DFT results

| crystal | symmetry | case | functional | remark | result | experiment |
|---|---|---|---|---|---|---|
| BaSrCaB2O6 | Cm | - | r2SCAN meta-GGA | - | static k value 12.0 | - |
| CaZrCo2 | P4/mmm | - | rSCAN | - | electron spin polarization in an energy window around E_F -22.08 %; largest local spin magnetic moment μ_spin 1.295 Bohr magnetons | - |
| CoCuPd8 | Cmmm | under an applied pressure of 6 GPa | SevenNet-0 (machine-learned potential) | - | average volume per atom 14.2 Å³ per atom | - |
| Sr2PdCu | R3m | -1% (11-20) biaxial strain | r²SCAN+SOC | - | average volume per atom 31.8 Å³ per atom | - |
| ScHfN | P3m1 | - | DFT (PBEsol) | - | bulk resistivity × MFP, directional mean 16.25 10⁻¹⁶ Ω m²; in-plane ρ_0 × λ (⊥ c) 14.48 10⁻¹⁶ Ω m²; (ρλ)_c 21.54 10⁻¹⁶ Ω m²; Poisson's ratio (Hill) 0.362 | - |
| Y2VFeO2Se4 | C2/m | - | HSE06 hybrid DFT | - | density of states within about 0.4 eV of the Fermi energy 0.036 states/eV per atom; electron spin polarization in an energy window around E_F 68.95 %; largest local spin magnetic moment μ_spin 1.605 Bohr magnetons | - |
| rock-salt ZrC | Fm-3m | -1% uniaxial strain along [111] | HSEsol | - | average volume per atom 12.6 Å³ per atom | unstrained ZrC (Fm-3m): volume 12.98 Å³/atom (298 K, diffraction) |
| ScC2 | P6/mmm | on the lattice of ScB2 | r2SCAN meta-GGA | - | density of states within about 0.2 eV of the Fermi energy 0.466 states/eV per atom; average Fermi velocity 6.316 10⁵ m/s | - |
| ordered InP0.5Sb0.5 | C2/m | - | optB86b-vdW | - | density of states within about 0.2 eV of the Fermi energy 0.484 states/eV per atom; average Fermi velocity 7.861 10⁵ m/s | - |
| MgPtZn | Pm | - | HISS | - | computed VBM–CBM gap 0.00 eV | - |
| InSnO3 | P-31m | - | rVV10 | - | average volume per atom 17.8 Å³ per atom | - |
| ordered Sc0.5In0.5N | R3m | - | LAK | doubtful: it includes the strain energy of another functional's geometry | E_f -0.98 eV per atom | - |
| NaScAg2Cl6 | R3 | -0.75% biaxial strain in the (0001) plane | PET-OMAD-S (machine-learned potential) | - | strain energy E_s 0.313 meV/atom; average in-plane stress (tensile positive) -0.297 GPa | - |
| CsCl-type barium telluride | - | -1.5% (001) biaxial strain | DFT (PBEsol) | doubtful | mean clamped-ion dielectric constant 9.770; n_∞ (orientational average) 3.126 | unstrained BaTe (cubic, Fm-3m): refractive index 2.44 (at 589 nm, 298 K); unstrained BaTe (rock-salt, Fm-3m): electronic permittivity 5.66 |
| TaRhPtMn | I-4m2 | - | DFT (PBEsol) | - | density of states within about 0.4 eV of the Fermi energy 0.724 states/eV per atom; G_H 120.4 GPa; Young's modulus (Voigt–Reuss–Hill average) 308.8 GPa; maximum zone-centre phonon frequency ω_max of the modelled cell 234.6 1/cm; largest local spin magnetic moment μ_spin 2.803 Bohr magnetons; Poisson's ratio (Hill) 0.282 | - |
| scheelite-type zirconium germanate | - | under an applied pressure of 5 GPa | rigid-ion Morse (force field) | without LO-TO splitting | highest-frequency Γ mode without LO–TO splitting 925 1/cm | ZrGeO4 (I41/a) at ambient pressure: highest zone-centre phonon 802 cm⁻¹ (powder, Raman spectroscopy) |